First-principles data

SrGa2As2 [#10] was studied in HSE06, where its calculated band gap equals 0.87 eV.
Li16Mn7ZrTe8O48 [#146] was studied in r²SCAN+U, where its density equals 5.15 g/cm³ and its energy above competing phases equals 72 meV/atom.
C at the N position in wurtzite aluminum nitride [#186] was studied in r²SCAN, against HSE06's band edges, where its defect's donor level, below the conduction-band bottom equals 4.71 eV, its defect's deepest level, from the nearer band edge equals 1.90 eV and its dopant acceptor level above the valence-band top equals 1.90 eV.
SmCo4B4 [#86] was studied in r²SCAN, where its formation energy equals -0.42 eV/atom.
Within HSE06, Sm3SiS6Cl [#4] (remark: 4f levels left out) is found to have a calculated least direct gap of 2.72 eV and a calculated band gap with spin-orbit coupling of 2.66 eV.
Ho3Pt2Ga9 [#71] was studied in r²SCAN, where its formation energy equals -0.76 eV/atom.
Within r²SCAN, a neutral Nb vacancy in Sr4Nb2O9 [P63/m] is found to have a change of the net moment by a vacancy of 1 μB.
NbGaGe [#63] was studied in r²SCAN+rVV10, where its magnetic moment equals 0.00 μB/atom.
A (123) slab of Lu3Pd2Ga9 [#71] was studied in r²SCAN, where its work function equals 4.30 eV.
Within HSE06, FeOCl-type titanium nitride bromide is found to have a calculated least direct gap of 1.60 eV and a calculated band gap with spin-orbit coupling of 1.60 eV.
Within r²SCAN, InGa2N3 [Cmc21] is found to have a magnetic moment of 0.00 μB/atom.
Gadox (gadolinium oxysulfide) was studied in HSE06, where its calculated least direct gap equals 4.31 eV. Experimentally, it has an optical gap of 4.6 eV (roughly, at an unstated temperature).
Within RPBE, a (0001) slab of K2Ba2Pt [#164] (slab: large) (remark: relaxed again to a volume 9% larger than its try's) is found to have an adsorption energy of OH by RPBE of -1.49 eV, an adsorption energy of OOH by RPBE of 1.94 eV and an adsorption energy of OH less that of OOH by RPBE of -3.433 eV.
Within r²SCAN, Mn3WO6 [R-3] is found to have a density of 6.31 g/cm³, an energy above competing phases of 29 meV/atom and a cohesive energy of 5.59 eV/atom.
CaPtCd2 [#63] was studied in r²SCAN, where its bulk modulus equals 69 GPa.
Within rev-vdW-DF2, monoclinic NbTe2 [C2/m] is found to have a density of 7.35 g/cm³, an energy above competing phases of -53 meV/atom and a states at Fermi level of 0.40 per eV per atom. Experimentally, it has a density of 7.62 g/cm³.
Within r²SCAN, from the Fermi surface, Rh5Ga2Al [#55] is found to have a mean plasma frequency of 2.78 eV.
Within r²SCAN+rVV10, magnesium telluride [#216] is found to have a calculated least direct gap of 3.10 eV. In experiments on MgTe (F-43m), the band gap is 3.67 eV (2 K).
Co6H [P-31m] was studied in r²SCAN, where its volume equals 9.4 Å³/atom.
Co3Ir5 [#15] was studied in r²SCAN, where its shear modulus equals 137 GPa and its Young's modulus equals 356 GPa.
Within r²SCAN+rVV10, Sc3Ir5Si2 [#127] is found to have a density of 12.31 g/cm³, an energy above competing phases of 21 meV/atom, a cohesive energy of 7.06 eV/atom and a states at Fermi level of 0.24 per eV per atom.
Within r²SCAN, Rb6PdGe2 [#166] is found to have a density of 3.47 g/cm³, an energy above competing phases of 168 meV/atom, a cohesive energy of 1.83 eV/atom and a states at Fermi level of 0.34 per eV per atom.
Within r²SCAN, a neutral missing O atom in InWO4 [#13] (O-rich regime) is found to have a formation energy of 3.35 eV.
Within r²SCAN, a (01-18) slab of Zr4BN3 [#166] is found to have an adsorption energy of whole H2 in r2SCAN of -0.20 eV.
Within r²SCAN, Sr4Ga6O12Te [#217] is found to have a density of 4.06 g/cm³, an energy above competing phases of 33 meV/atom and a cohesive energy of 5.02 eV/atom.
H in an interstitial position in Ag2MgGeO4 [#82] was studied in a hydrogen-like model (on r²SCAN's band mass) (remark: a hydrogen-like estimate), where its defect's donor level, below the conduction-band bottom equals 0.05 eV and its defect's deepest level, from the nearer band edge equals 0.05 eV.
Within an optimally tuned hybrid (PBE-based, with a spin-orbit correction), Rb2PaF7 [C2/c] is found to have a calculated excess of the least direct gap over the band gap, by the optimally tuned hybrid of 0.00 eV.
AgBiCl4 [#15] was studied in r²SCAN, where its formation energy equals -0.98 eV/atom.
Within r²SCAN+rVV10, a (001) slab of mercury gallium telluride [#121] (remark: may be polar) is found to have a surface energy of 0.54 J/m2.
Within r²SCAN+rVV10, SrAg2Bi2 [P4/nmm] is found to have a density of 8.60 g/cm³, an energy above competing phases of 63 meV/atom, a cohesive energy of 3.05 eV/atom and a states at Fermi level of 0.27 per eV per atom.
SrY2S4 [#62] was studied in r²SCAN, where its density equals 3.79 g/cm³, its energy above competing phases equals -37 meV/atom and its cohesive energy equals 5.58 eV/atom. In experiments on SrY2S4 (Pnma), the density is 3.82 g/cm³ (orthorhombic, X-ray density).
A (100) slab of Ca4Hg3Sb [#139] was studied in RPBE, where its adsorption energy of H by RPBE equals -0.33 eV, its adsorption energy of S by RPBE equals -2.04 eV and its adsorption energy of H less that of S by RPBE equals 1.71 eV.